With LDA, we obtain for ZnSiN2 in R-3m a calculated min. direct gap of 3.052 eV.
Calculations on monoclinic Sn2Pb3Si3 in Pm with PET-OMat-S (machine-learned potential) (remark: doubtful: it relaxed to a cell whose proportions differ from the given one's by over 8%) yield a G_H of 12.02 GPa, a Young's modulus E in the Hill approximation of 32.61 GPa, a VRH Poisson's ratio of 0.357, a longitudinal wave speed c_L in a polycrystal of 2.961 km s⁻¹, a polycrystalline shear wave velocity of 1.396 km s⁻¹ and a Debye temperature from elastic constants of 147.7 K.
Calculations on orthorhombic GeSi2N4 in Imma ([100] axis strained uniaxially by -1.2%) with CHGNet 0.3.0 (machine-learned potential) yield a volume per atom of 9.0 Å^3/atom.
Calculations on a sheet of SnPtS2Se2 with PBEsol (remark: doubtful) yield an E_vac − E_VBM of 5.41 eV.
Calculations on hcp titanium (+2.25% strain along [0001], no Poisson relaxation) with GFN1-xTB (tight binding) yield a total energy per atom referenced to zero strain of 8.630 meV atom⁻¹ and a uniaxial stress (tension positive) of 4.709 GPa.
Calculations on orthorhombic HfZr2TiSe8 in Amm2 with HSEsol yield a calculated energy band gap of 0.99 eV.
Calculations on hexagonal LiScS2 in P-6m2 with HSE03 yield a calculated energy band gap of 1.78 eV.
With AM05, we obtain for ZrMo5N6 in C2/m a N(E) within ~0.4 eV of E_F of 0.439 states/eV per atom.
With MACE-MPA-0 (machine-learned potential), we obtain for tetragonal Sr2ZrSnO6 in P4/mmm (fixed Ba2ZrSnO6 cell) (remark: without LO-TO splitting) an ω_max(Γ) of 688 cm-1.
Experiment gives SrTiO3 (perovskite, Pm-3m) a density of 5.12 g/cm³ (from unit-cell volume). Calculations on tetragonal STO in P4mm with PBE yield a volumetric mass density of 4.952 g/cm3, a mean NN distance of 2.072 Å, an a-axis lattice constant of 3.928 Å, a c lattice constant of 3.987 Å and an average distance from the Sr site to its 12 nearest neighbors of 2.794 Å.
With WC, we obtain for TaTi3N4 in P-3m1 a N(E) within ~0.2 eV of E_F of 0.625 states/eV per atom.
Calculations on PtP2 in Pa-3 (on the lattice of PtAs2) with MACE-MPA-0 (machine-learned potential) yield a G_H of 83.37 GPa, a Young's modulus E in the Hill approximation of 179.0 GPa, a stiffness matrix element C11 of 192.0 GPa, a stiffness matrix element C12 of 8.94 GPa, a stiffness matrix element C44 of 78.34 GPa and a VRH Poisson's ratio of 0.074.
Calculations on orthorhombic Mg2Cd2S3Se in Cmmm with PET-OMAD-S (machine-learned potential) (remark: without LO-TO splitting) yield an ω_max(Γ) of 288 cm-1.
Calculations on Ru2Co2CuAl3 in P2/m (-1.5% biaxial strain in the (001) plane) with PBE yield a N(E) within ~0.2 eV of E_F of 0.934 states/eV per atom, a total energy per atom referenced to zero strain of 4.545 meV atom⁻¹ and an average in-plane stress (σ_xx + σ_yy)/2 (tensile > 0) of -3.853 GPa.
Calculations on trigonal Al4SbAs3 in P3m1 with PBEsol yield a polycrystalline shear wave velocity of 2.995 km s⁻¹ and a Debye temperature from elastic constants of 342.4 K.
With WC, we obtain for trigonal PtCuSn2 in P-3m1 a minimum optical phonon frequency ω_min at the Γ point (imaginary modes negative) of 100.5 cm-1.
Calculations on orthorhombic PdS2 in Pbca (-1.5% biaxial strain in the (001) plane, other dimensions held) with rev-vdW-DF2 yield a mean NN distance of 2.171 Å, a minimum first-shell distance around S of 2.096 Å and a longest S–X distance (X = first-shell neighbor) of 2.335 Å.
When MgS (Fm-3m) is measured, the volume is 17.61 Å³/atom (diffraction). Calculations on NiAs-type MgS in P63/mmc with MACE-MPA-0 (machine-learned potential) yield a volume per atom of 17.8 Å^3/atom.
With PET-OMat-S (machine-learned potential), we obtain for cubic ZrPd5 in F-43m a formation energy of -0.41 eV/atom.
Calculations on TlAlPAs in R3m with PBEsol+D3 yield a formation energy of -0.12 eV/atom.
Calculations on Li2AuSn in F-43m with PBE yield a N(E) within ~0.2 eV of E_F of 0.248 states/eV per atom and an average v_F of 10.63 10⁵ m/s.
With PBE, we obtain for orthorhombic CoAl2 in Cmmm (at 5 GPa) a calculated energy band gap of 0.00 eV.
Calculations on CdIn4As4O in R3m with PBE yield a calculated energy band gap of 0.00 eV.
Calculations on trigonal CoAg2Al5 in P-3m1 ([0001] axis strained uniaxially by +1.6%) with PBE yield a magnetic moment per atom of 0.08 Bohr magnetons per atom.